First-principles data

## CdAlCl4 in P-1, no. 2
r²SCAN+rVV10 results
remark: without LO-TO splitting
top zone-centre optical mode: 533 1/cm

## CsTaF6 in R-3, gap: own, wavelength: 589, thickness: 500
DFT (r2SCAN) results
Δn at 589 nm: 0.014
Abbe number: 52.5

## SiClF2 in P-1, no. 2
r²SCAN+rVV10 results
calculated Kane energy at the minimum direct band gap: 2.13 eV

## fergusonite LaNbO4 in C2/c
DFT (r2SCAN) results
remark: without LO-TO splitting
top zone-centre optical mode: 803 1/cm
experiment: highest zone-centre phonon = 803 cm⁻¹ (at room temperature, by Raman spectroscopy, on a polycrystal)

## Ca5Au2 in C2/c, no. 15
r²SCAN+rVV10 results
current spin polarisation (positive for majority spin): 0.0 %
rms Fermi velocity: 3.62 10⁵ m/s
min. plasma freq. over all directions: 2.74 eV
resistivity scaling figure of merit ρ0 × λ: 22.7 10⁻¹⁶ Ω m²
best-axis ρλ product: 20.0 10⁻¹⁶ Ω m²
resistivity times electron mean free path along the axis where the product is largest: 24.6 10⁻¹⁶ Ω m²

## Ba2Rh3Pt in R-3m, no. 166
r²SCAN+rVV10 results
calculated Eg: 0.00 eV

## ScTiPt2 in Fm-3m, no. 225
DFT (r2SCAN) results
calculated Eg: 0.00 eV

## Y4IrI5 in C2/m, no. 12
DFT-PBEsol results
magnetic moment per atom: 0.00 Bohr magnetons per atom

## BiAl2Te2 in P-3m1, no. 164
r²SCAN+D4 results
crystal density: 5.15 g cm⁻³
decomposition energy (negative if stable): 28 meV per atom

## Na2CS3 (sodium trithiocarbonate) in C2/c, no. 15
r²SCAN+rVV10 results
magnetic moment per atom: 0.00 Bohr magnetons per atom

## RuPtBe2 in Fm-3m, no. 225
DFT (r2SCAN) results
width of the hyperbolic energy window: 0.00 eV
metric chroma (C*): 20
L*: 78
CIELAB red–green component: 5
yellowness (b*): 20
lowest plasma energy Ep over electric-field directions: 7.92 eV

## YbTiN2 in R-3m, no. 166
PET-OMat results
thermal pressure coefficient at 300 K from a machine-learning potential: 5.52 MPa/K

## Sn3Te2Br2 in R-3m, no. 166
r²SCAN+rVV10 results
enthalpy of formation: -0.48 eV/atom

## WReB in Ima2
DFT (r2SCAN) results
magnetic moment per atom: 0.00 Bohr magnetons per atom

## Rh6PbAs4 in P-6m2, no. 187
DFT-PBE results
enthalpy of formation: -0.40 eV/atom

## Si5H4 in Imm2, no. 44
DFT (r2SCAN) results
electron DOS mass: 1.12 m_0
minimum directional electron effective mass: 0.13 m_0
electron effective mass in the heaviest direction: 4.04 m_0
energy separation to the next conduction band at the CBM: 0.60 eV
hole density-of-states effective mass: 0.96 m_0
hole effective mass in the lightest direction: 0.16 m_0

## In2SiF6 in Fm-3m
hybrid DFT (HSE06) results
calculated Eg: 4.58 eV

## Li2HfTeO6 in R3, no. 146
DFT (r2SCAN) results
atomic volume: 10.6 Å^3/atom

## Ac5Ge3 in P63/mcm, no. 193
DFT (r2SCAN) results
atomic volume: 34.8 Å^3/atom

## K2CeBr6 in P-31m, no. 162
r²SCAN+rVV10 results
enthalpy of formation: -1.84 eV/atom

## zircon-type thorium germanate
r²SCAN, quasi-harmonic to first order results
r2SCAN-calculated average linear thermal expansivity at T = 300 K: 2.4 ×10⁻⁶ K⁻¹
average linear thermal expansion coefficient from 300 to 1000 K calculated with r2SCAN: 3.3 ×10⁻⁶ K⁻¹
thermodynamic Gruneisen parameter γth at T = 300 K from the r2SCAN meta-GGA: 0.54
experiment: linear thermal expansion coefficient = 2.3 10⁻⁶/K (β, zircon, along a, 293 to 1293 K)

## KAsH2 in C2, no. 5
hybrid DFT (HSE06) results
calculated Eg: 2.95 eV

## MgClF (magnesium chloride fluoride) in P4/nmm, no. 129
DFT (r2SCAN) results
enthalpy of formation: -2.83 eV/atom

## Pd5InSe in P4/mmm
DFT (r2SCAN) results
atomic volume: 16.5 Å^3/atom